Formula & Space group & Case & experimental value & Theory & Remark & Calculated smallest direct gap [eV] \\
\hline
YScV$_2$O$_8$ & I$\bar{4}$ & (001) in-plane biaxial strain of -1.5% & - & hybrid DFT (HSE06) & - & 4.185 \\
Cd$_2$Mg$_3$S$_2$Te$_3$ & R3m & - & - & DFT (PBEsol) & - & 0.633 \\
Cs$_2$TeN$_2$ & R$\bar{3}$m & - & - & DD-RSH-CAM & - & 3.329 \\
Ba$_2$Bi$_2$O$_2$S$_3$ & C2/m & (100) in-plane biaxial strain of -0.75% & - & optB88-vdW & - & 1.733 \\
B2BrI5 & Pm & - & - & HSE06+D3 & - & 4.021 \\
GaAl$_2$P$_2$As & P3m1 & under an applied pressure of 1.5 GPa & - & TASK & - & 2.781 \\
Al$_2$PSb & Cm & - & - & HISS & - & 1.751 \\
CdHg$_2$ZnS$_4$ & Cm & - & - & TASK & - & 1.448 \\
gallium orthoarsenate & Cmmm & using the AlAsO$_4$ cell parameters & - & DFT (PBEsol) & - & 1.426 \\
ScAuSi & F-43m & - & - & DFT (r2SCAN) & - & 1.711 \\
ferroelectric lithium tantalate & - & -3% axial strain in the [0001] direction & unstrained LiTaO3 (R3c): smallest direct gap 4.9 eV (298 K) & optB88-vdW & - & 4.089 \\
h-boron nitride & - & [0001], [1$\bar{1}$00] shear strain component = +1.5% & BN (hexagonal (layered), P63/mmc): smallest direct gap 6.42 eV (film, 300 K, photocurrent excitation spectroscopy) & GW (G0W0 from HSE06) & - & 6.952 \\
ε-iron monosilicide & - & ε$_{biax}$ = +3% in the (001) plane, all other strains zero & unstrained FeSi (cubic FeSi (B20), P213): smallest direct gap 0.07 eV (single crystal, 7 K, spectroscopic ellipsometry) & HSE12 & doubtful: the k-points may have missed a band edge, or a crossing of bands & 2.000 \\
Mg$_2$Cd$_5$Te$_7$ & R3m & - & - & hybrid DFT (HSE06) & - & 1.831 \\
AlGa$_4$PAs$_4$ & R3m & under an applied pressure of 2 GPa & - & GW (G0W0 from HSE06) & - & 2.183 \\
MoO2 & R3m & - & - & HSE06+D3(BJ) & - & 2.276 \\
Al5Bi3Se3 & Pmm2 & - & - & rSCAN & - & 0.270 \\
Sn$_3$NO$_4$F$_3$ & R3 & under an applied pressure of 2.5 GPa & - & rev-vdW-DF2 & - & 1.711 \\
CdPbF$_6$ & R$\bar{3}$ & - & - & hybrid DFT (HSE06) & doubtful: it relaxed to a cell whose proportions differ from the given one's by over 8% & 4.261 \\
zinc sulphide & I4/m & - & ZnS (zincblende, F-43m): band gap 3.54 eV (300 K, direct) & RS-DDH+SOC & - & 3.789 \\
ZnMoN$_2$ & P6$_3$/mmc & ε$_{biax}$ = +1.5% in the (10$\bar{1}$0) plane, all other strains zero & - & DFT (LDA) & - & 1.477 \\
CdTiSeO$_6$ & P312 & using the CdTiTeO$_6$ cell parameters & - & B3LYP & - & 3.301 \\
Rb$_2$K$_2$CdBi$_2$ & R$\bar{3}$m & - & - & TASK & - & 2.056 \\
germanium(II) oxide & Pmn2$_1$ & - & - & hybrid DFT (HSE06) & - & 2.498 \\
AgIn3As2S2 & P-4m2 & at 3 GPa & - & hybrid DFT (HSE06) & - & 0.807 \\
α-SrSiO3 & C2/c & +3.6% biaxial strain in the (001) plane, other dimensions held & - & DD-r2SCANH & - & 8.387 \\
lead(II) selenide & P2$_1$/m & under an applied pressure of 1.5 GPa & PbSe (rocksalt, Fm-3m) at ambient pressure: smallest direct gap 0.29 eV (300 K, direct) & DFT (LDA) & doubtful: the gap is so narrow that the bands may be crossed or inverted & 0.267 \\
W$_2$S$_3$Te & Pm & - & - & HISS+SOC & - & 1.647 \\
MgGeO3 & P21/m & - & MgGeO3 (Pbca): optical gap 5.68 eV (polycrystal, 295 K, diffuse reflectance) & HSE06+D3 & - & 5.405 \\
wurtzite beryllium telluride & - & (11$\bar{2}$0) in-plane biaxial strain of +1.5% & unstrained BeTe (F-43m): smallest direct gap 4.1 eV (298 K) & GW (G0W0 from r2SCAN) & - & 3.874 \\
ScAlN$_2$ & P4/mmm & ε$_{biax}$ = +2.4% in the (001) plane, all other strains zero & - & DFT (r2SCAN) & - & 1.225 \\
vacancy-ordered double perovskite cesium hexabromotellurate & - & - & - & DFT (LDA) & - & 2.009 \\